Simulation summary

Compound; Space group; System; experiment; Functional; Remark; Result
tetragonal V5Si3 (vanadium silicide); I4/mcm, no. 140; -; formation enthalpy -395 kJ/mol; PET-OMATPES (a learned potential that was trained on r²SCAN), at its own relaxed structure and not DFT's; -; formation energy -0.6 eV/atom
monoclinic InCl3 (indium chloride); C2/m, no. 12; -; -; HSE06 hybrid DFT; -; volume 31 Å³/atom
cubic ZrN; -; -; C44 138 GPa (295 K, neutron scattering); LAK; -; "elastic constant C33 520 GPa; elastic constant C44 121 GPa; elastic constant C66 121 GPa"
monoclinic BaIn2O4 (barium indium oxide); P21/c, no. 14; r2SCAN-optimized structure; band gap 2.8 eV (monoclinic, powder, diffuse reflectance); DD-r²SCANH with spin-orbit coupling; -; theoretical band gap 3.6 eV
Ba2TiO4; P21/c; -; -; B3LYP; -; theoretical least direct gap 6.14 eV
orthorhombic BaY2ZnO5 (barium yttrium zinc oxide); Pnma, no. 62; -; -; HSE06+D3; -; theoretical least direct gap 4.76 eV
RbTbSe2; R-3m; -; -; r²SCAN0; 4f levels left out; theoretical band gap 3.6 eV
cubic Sr2AlNbO6 (strontium aluminum niobium oxide); Fm-3m, no. 225; -; -; r2SCAN meta-GGA; -; theoretical least direct gap 3.50 eV
AlB2-type LuB2; -; -; -; DFT-LDA; -; formation energy -0.8 eV/atom
α-Mg3Sb2; -; geometry optimized at the r²SCAN+rVV10 level; -; G0W0 from PBE; -; theoretical least direct gap 1.81 eV
defect chalcopyrite HgGa2Se4; I-4, no. 82; -; -; vdW-DF2; -; formation energy -0.4 eV/atom
Hg3AsS4Br; P63mc; -; -; r²SCANh; -; volume 26 Å³/atom